Calculated properties

Formula; Space group; Case; Method; Calculated minimum vertical band gap [eV]; expt.
MgZnO2; P-4m2; at 4.5 GPa; r2SCAN; 2.606; MgZnO2 (alloy, P63mc): band gap = 4.5 eV (film)